DFT results

Crystal	Symmetry	System	Method	Remark	Result	lab value
wurtzite-stannite MgCu2SiS4	-	-	PBE0	-	calculated band-gap energy 3.69 eV	band gap = 3.2 eV (powder, UV/Vis/NIR diffuse reflectance)
Co3Pd	C2/m	+1.5% biaxial strain in the (001) plane	WC	-	density of electronic states g(E) within roughly 0.2 eV on either side of the Fermi level 0.996 states/eV per atom; degree of spin polarisation around E_F -71.07 %; maximum atom-resolved spin moment 1.791 μB	-
BiBr3	P6322	-4.5% biaxial strain in the (0001) plane	HSE06@PBE	-	calculated E_g (direct) 2.848 eV	-
scheelite-type KRuO4	-	+3% biaxial strain in the (110) plane	SevenNet-0 (machine-learned potential)	-	mean atomic volume 18.8 Å³ per atom	unstrained KRuO4 (I41/a): volume = 17.03 Å³/atom (diffraction)
SiC	P-6m2	-	DFT (PBE)	-	mean atomic volume 9.2 Å³ per atom	SiC (R3m): volume = 10.34 Å³/atom (diffraction)
t-ZrO2	-	-	DFT (PBEsol)	-	softest optical mode frequency at q = 0 (negative if unstable) 115.1 cm⁻¹	-
AlP	P63mc	at 10 GPa	DFT (PBE)	-	softest optical mode frequency at q = 0 (negative if unstable) 83.70 cm⁻¹; average high-frequency dielectric constant 8.154	AlP (F-43m) at ambient pressure: electronic permittivity = 7.54
tetragonal Ruddlesden-Popper Sr3Hf2O7	I4/mmm	at 3 GPa	DFT (r2SCAN)	-	volume strain ε_V -1.911 %	-
GeZrO4	P21/c	-	LAK	doubtful: it includes the strain energy of another functional's geometry	total energy with respect to the P-4m2 structure -184.3 meV/atom	-
cubic GaAs	-	-1% uniaxial strain along [001]	DFT (PBE)	doubtful: the gap is so narrow that the bands may be crossed or inverted	calculated E_g (direct) 0.117 eV	unstrained GaAs (cubic, F-43m): band gap = 1.42 eV (direct)
Nb4CN3	P3m1	-0.75% biaxial strain in the (0001) plane	PET-MAD-S 1.6 (machine-learned potential)	-	mean atomic volume 13.4 Å³ per atom	-
Ag2ZnHgAs2S6	P1	-	DFT (r2SCAN)	doubtful	harmonic average of the effective mass of holes over crystal directions 1.268 m_e	-
AgMn2InTe4	I-42m	-	rSCAN	-	net spin moment 0.00 μB per atom	-
ordered Sn0.6Ge0.4	R-3m	-	optB88-vdW	-	heat of formation 0.22 eV per atom	-
WCu	P4/mmm	-	DFT (PBEsol)	-	density of electronic states g(E) within roughly 0.2 eV on either side of the Fermi level 0.774 states/eV per atom; mean Fermi velocity ⟨v_F⟩ 5.005 10⁵ m/s	-
Hg2Ga2Se3Te	P3m1	-	PBE+D3(BJ)	-	mean atomic volume 25.4 Å³ per atom	-